Computed values

With rSCAN, we obtain for zinc-blende aluminum antimonide (uniaxially strained by +3% along [110]) a V/N of 30.0 Å^3/atom. When unstrained AlSb (F-43m) is measured, the volume is 28.86 Å³/atom (diffraction).